DFT-PBE gives Cs2AuGaCl6 [Pmn21] (P = 4 GPa) a cell volume per atom of 26.1 Å3/atom. DFT-PBEsol gives T2-Mo5B2Si (P = 20 GPa) a cell volume per atom of 11.7 Å3/atom. Measurements on Mo5B2Si (I4/mcm) at ambient pressure find a volume of 12.46 Å³/atom (diffraction). PET-OMat-S (machine-learned potential) gives InGaO3 [R32] (ε_biax = -0.5% in the (0001) plane) a cell volume per atom of 11.6 Å3/atom. Experiment gives unstrained InGaO3 (P63/mmc) a volume of 11.42 Å³/atom (diffraction). DFT-PBE gives YScInAlO6 [R3] a cell volume per atom of 12.1 Å3/atom. DFT (r2SCAN) predicts that Hf2CN [Pm] has a cell volume per atom of 12.0 Å3/atom. DFT-PBEsol gives CaZn2As2 [P-3m1] a cell volume per atom of 20.4 Å3/atom. As measured, it has a volume of 21.03 Å³/atom (diffraction). DFT-PBEsol gives Mo3Ir [Pmm2] a cell volume per atom of 15.0 Å3/atom. DFT-PBEsol predicts that InNaO [P-42m] has a cell volume per atom of 21.5 Å3/atom. SCAN predicts that rhombohedral elemental antimony [R-3m] (ε_biax = -2% in the (0001) plane) has a cell volume per atom of 29.4 Å3/atom. Measurements on unstrained Sb (R-3m) find a volume of 30.14 Å³/atom (diffraction). DFT-PBEsol predicts that Hf5CN4 [R-3m] has a cell volume per atom of 11.5 Å3/atom. MACE-MPA-0 (machine-learned potential) predicts that BaSrNbPbO6 [Pmmm] has a cell volume per atom of 15.9 Å3/atom. PET-MAD-S 1.6+D3(BJ) (machine-learned potential) gives silicon(IV) selenide [Ibam] a cell volume per atom of 28.1 Å3/atom. Experimentally, it has a volume of 28.28 Å³/atom (diffraction). DFT-PBEsol predicts that MoW2NbC4 [Pmm2] has a cell volume per atom of 10.5 Å3/atom. DFT (r2SCAN) predicts that LaSbSc2O6 [R32] (P = 8 GPa) has a cell volume per atom of 12.5 Å3/atom. MACE-MPA-0 (machine-learned potential) predicts that ordered Cd0.5Zn0.5SnO3 [R3] has a cell volume per atom of 12.7 Å3/atom. DFT-PBE gives gallium(III) antimonide [P63/mmc] a cell volume per atom of 24.6 Å3/atom.